Ge impurity in Al36Ga12N48 strained by −1.5% by VASP (PBEsol, Makov-Payne) → (+/−) depth -0.0103 eV, correlation energy U 0.121 eV, optical ionisation energy 1.65 eV
Mg2ZnCl6 (P-31m) by r²SCAN → formation energy -1.89 eV per atom
Pd3Ag/Ag/Pd(111) under −2% strain at 0 °C by RPBE → d-band centre -1.78 eV, lowest exchange energy with the second layer -0.12 eV, CO adsorption energy -1.33 eV
Sr3La4Cu7O21 (R3), neutral O vacancy by r²SCAN → change of the net moment by a vacancy 0.02 μB
trigonal CaZnSi5As (P-3m1) by r²SCAN → formation energy -0.29 eV per atom
CeZrRe4 (P63mc) by GGA-PBE → volume 18.4 Å³ per atom
Ru2AuAl3 (P4/mmm), (001) surface by r²SCAN (remark: on the Au side of (001), nearest to Au) → barrier to splitting gaseous H2 in r2SCAN 0.70 eV, transition-state energy for splitting H2 in r2SCAN 0.70 eV, energy of H2's fragments side by side in r2SCAN -0.13 eV
orthorhombic calcium scandium oxide (CaSc2O4) (Pnma) by r²SCAN → volume 11.7 Å³ per atom; vs lab value: volume = 11.80 Å³/atom (diffraction)
Si doped with 6×10¹⁴ cm⁻³ As under +0.1% strain by effective-mass theory with HSE06 parameters and dopant level (remark: the next with an even envelope) → splitting to the next level 6.02 meV
cubic titanium diphosphate (TiP2O7) (Pa-3) by r²SCAN → electronic permittivity by r2SCAN 3.43
hexagonal magnesium monosulfide (MgS) (P6_3/mmc) by r²SCAN → magnetic moment 0.00 μB per atom
L10 PdZn, (101) facet by RPBE (remark: on (101), nearest to Pd) → barrier to splitting gaseous H2 in RPBE 0.51 eV, transition-state energy for splitting H2 in RPBE 0.51 eV, energy of H2's fragments side by side in RPBE -0.14 eV
tetragonal titanium(IV) oxide (TiO2) (I-42d) by r2SCAN+rVV10 → density 1.91 g/cm³, energy above competing phases 211 meV/atom, cohesive energy 6.71 eV/atom; vs lab value: TiO2 (rutile, P42/mnm): density = 4.26 g/cm³ (specific gravity), cohesive energy = 6.6 eV per atom
rhombohedral TaMoC2 (R-3m) by r2SCAN+rVV10 → magnetic moment 0.00 μB per atom
trigonal MgIBr (P-3m1) by r2SCAN+rVV10 → volume 30.4 Å³ per atom
Si: silicon with 1 As, 2 N and 1 H added, in charge state +1, structure 305b42 by r²SCAN → energy from the start -1.79 eV
orthorhombic BaAuSn (Pnma) by r²SCAN → density 8.69 g/cm³, energy above competing phases 59 meV/atom, cohesive energy 3.65 eV/atom, states at Fermi level 0.73 per eV per atom
HfO2: the (−111) surface of monoclinic HfO2 with 3 F and 3 H added, structure 117a1a by r²SCAN → energy from the start -0.54 eV
orthorhombic titanium dichloride oxide (TiOCl2) (Imm2) by r2SCAN+rVV10 → volume 19.3 Å³ per atom
orthorhombic BaMg2Pt (Cmcm), (041) facet by r2SCAN+rVV10 → surface energy 0.76 J/m²
hexagonal Mg3Pd (P6_3cm) by r²SCAN → magnetic moment 0.00 μB per atom
hexagonal InGaO3 by vdW-DF-cx → magnetic moment 0.00 μB per atom
rhombohedral rubidium hexafluorobismuthate (RbBiF6) (R-3) by r2SCAN+rVV10 → density-of-states mass of the electrons 1.14 mₑ, electron mass in the lightest direction 1.19 mₑ, electron mass in the heaviest direction 1.23 mₑ, electrons' distance to the next band at their edge 5.00 eV, density-of-states mass of the holes 32.64 mₑ, hole mass in the lightest direction 9.12 mₑ
ZrAsP (P4/nmm) by r²SCAN → magnetic moment 0.00 μB per atom
tetragonal ZrIn3 (I4/mmm) by r²SCAN → volume 22.4 Å³ per atom
rhombohedral CoBe3Al2 (R-3m), (0001) facet by RPBE → adsorption energy of whole H2O in RPBE -0.33 eV
hexagonal Sm3Sc3Pd2Pt (P-62m) by r²SCAN → formation energy -0.73 eV per atom
monoclinic RaPdP (P2_1/c) by r²SCAN → magnetic moment 0.00 μB per atom
K2SiTeO6 (R3) by r²SCAN → hole self-trapping energy 1.20 eV, depth of the self-trapped hole's level 3.08 eV
orthorhombic DyCo2NiB2 (Cmmm) by r²SCAN → density 9.24 g/cm³, energy above competing phases 21 meV/atom, states at Fermi level 0.21 per eV per atom
TiPd (P4/mmm) by r2SCAN+rVV10 → density 8.39 g/cm³, energy above competing phases 7 meV/atom, cohesive energy 5.23 eV/atom, states at Fermi level 0.78 per eV per atom
cubic VZn3 (Pm-3m), (111) facet by GGA-PBE → surface energy 1.70 J/m²